[DFT-PBEsol] Ga₂AlPAs₂ (space group Pm), neutral arsenic antisite on the gallium site (As_Ga) (site 3 of 4), calculated in a cell of 24 atoms: mean radial shift ⟨Δr⟩ of the defect's first neighbours (negative if inward) = 0.107 angstrom, maximum displacement of a host atom from its unrelaxed position = 0.132 angstrom
[DFT-PBE] PdBiSb(0 1 0) surface (space group P-1), 10.9-Å-thick slab: D(E) averaged from about 0.2 eV below to about 0.2 eV above E_F = 0.470 states/eV per atom
[DFT-PBEsol] Zr₅C₂N₃(1 0 0) surface (space group C2/m), 7.3-Å-thick slab: surface energy γ = 2.1 J/m^2
[DFT (LDA)] HfTiSi₂, (010)-oriented slab, thickness t ≈ 10 Å (ordered-cell indices), Ta substitution at the outermost Hf sites (remark: doubtful): E_vac − E_F = 4.5 eV
[DFT-PBE] CoPtNi(1 0 0) surface (space group P4/nmm), 3.9-Å-thick slab: E_vac − E_F = 4.5 eV
[DFT-r2SCAN] diamond-cubic Ge(1 1 1) surface, d_slab = 19.5 Å, hydrogen termination (remark: doubtful: it includes the strain energy of another functional's geometry): surface energy γ relative to the bulk crystal and gas-phase H₂ = 0.317 J/m^2
[DFT (LDA)] bcc Ta(1 1 1) surface, 6.7-Å-thick slab: D(E) averaged from about 0.2 eV below to about 0.2 eV above E_F = 1.055 states/eV per atom
[SevenNet-0 (machine-learned potential)] Ru₄CoNiAl₆(0 1 0) surface (space group Cmmm), 18.5-Å-thick slab: surface energy γ = 2.1 J/m^2
[DFT-PBE] fcc Ag(0 0 1) surface, 4.1-Å-thick slab: E_vac − E_F = 4.5 eV [observed: work function = 4.64 eV (fcc, single crystal, (001) face)]
[optB88-vdW] GeC (space group C2), substitutional gallium impurity at the germanium site (Ga_Ge) (site 1 of 3), substituted fraction x = 1/15: D(E) averaged from about 0.4 eV below to about 0.4 eV above E_F = 0.259 states/eV per atom
[MACE-MPA-0 (machine-learned potential)] VFe2Co (space group P4/mmm): elastic stiffness coefficient c44 = 104.6 GPa
[DFT-PBE] Ga₂AlN₃ (space group R3), substitutional sulfur impurity at the nitrogen site (S_N) (site 3 of 4), doped with 8.33% sulfur: cell parameter a = 5.627 angstrom, lattice parameter c = 15.97 angstrom, average nearest-neighbor distance at the 4-coordinate dopant site = 2.317 angstrom, change in average atomic volume = 6.771 %
[PBE+rVV10L] β-GaS (space group P6₃/mmc), 2D sheet, N = 2 layers: ionization energy = 6.0 eV [observed: GaS (P63/mmc): ionisation energy = 6.5 eV (ultraviolet photoemission in ultrahigh vacuum)]
[DFT-PBEsol] ZnAl₂O₄ spinel, neutral interstitial lithium (Liᵢ), 28-site supercell, all Δμ = 0 relative to the elemental phases: formation energy = 2.8 eV
[DFT-r2SCAN] Mg₂CdO₃(1 0 0) surface (space group C2/m), 19.8-Å-thick slab: ionization energy = 4.8 eV
[PBE+D3(BJ)] trigonal Se (space group P3121), Br substituting for Se, 1 in 27: substitutional energy = 0.5 eV
[WC] wurtzite ZnTe (space group P63mc), (11-20) surface, 8.7 Å film: ionization energy = 5.4 eV [observed: ZnTe (F-43m): ionisation energy = 5.79 eV]
[DFT-r2SCAN] MoSi2-type Hf₂Cu, neutral interstitial hydrogen (Hᵢ), 27-atom simulation cell, -0.8% equibiaxial strain parallel to (001): D(E) averaged from about 0.4 eV below to about 0.4 eV above E_F = 0.497 states/eV per atom
[MACE-MPA-0 (machine-learned potential)] Cd₄HgTe₅ (space group R3m): lowest optical phonon frequency at Γ (imaginary shown as negative) = 18.62 cm⁻¹
[DFT-r2SCAN] RuNi (space group R-3m), (11-20) surface, 7.8 Å film: D(E) averaged from about 0.2 eV below to about 0.2 eV above E_F = 1.673 states/eV per atom
[DFT-r2SCAN] SnSi₇C₆Ge₂ (space group Pm), substitutional antimony impurity at the silicon site (Sb_Si) (site 4 of 7), substituted fraction x = 1/14: D(E) averaged from about 0.4 eV below to about 0.4 eV above E_F = 0.142 states/eV per atom
[DFT-r2SCAN] CaZn₂Sb₂(10-11) surface (space group P-3m1), 6.9-Å-thick slab: EA = 3.6 eV
[DFT-HSE06] Sn₂ZnO₃, 2D sheet: computed largest gap near E_F = 3.240 eV, computed highest occupied to lowest unoccupied eigenvalue gap = 3.240 eV
[DFT-PBE] W₄S₃Se₅ (space group P3m1), substitutional bromine impurity at the sulfur site (Br_S) (site 2 of 3), substituted fraction x = 1/9 (remark: doubtful: it includes the strain energy of another functional's geometry): substitutional energy = 2.0 eV
[HSE06@PBE] SnGeSeTe (space group Pm), sheet, 1 layer: computed min. direct gap = 0.934 eV
[DFT-PBE] Pd₂TeSe (space group P-6m2): D(E) averaged from about 0.4 eV below to about 0.4 eV above E_F = 0.534 states/eV per atom
[DFT-PBE] Bi₃SbSe₂Te₄, neutral tellurium vacancy (V_Te) (next to 1 Bi and 2 Sb) in a sheet, calculated in a cell of 20 atoms: computed largest gap near E_F = 0.415 eV, computed highest occupied to lowest unoccupied eigenvalue gap = 0.384 eV
[DFT-PBEsol] Cs₂KRbS₆(0 1 0) surface (space group Cm), 11.4-Å-thick slab: EA = 3.0 eV
[DFT-r2SCAN] GeSb₂Se₄ (space group R-3m) (remark: doubtful): D(E) averaged from about 0.2 eV below to about 0.2 eV above E_F = 0.335 states/eV per atom
[DFT (LDA)] FeCoNi(0 1 0) surface (space group Imm2), 5.2-Å-thick slab: mean nearest-neighbor separation = 2.395 angstrom, distance between the top and bottom atomic planes of the slab = 3.470 angstrom, min. internuclear distance = 2.392 angstrom
[PET-MAD-S 1.6 (machine-learned potential)] CaMgF4 (space group Cmmm), (010) surface, 3.6 Å film: surface energy γ = 0.8 J/m^2
[DFT (LDA)] Sr₂CoH₆(1 1 1) surface (space group Fm-3m), 12.9-Å-thick slab: D(E) averaged from about 0.2 eV below to about 0.2 eV above E_F = 0.178 states/eV per atom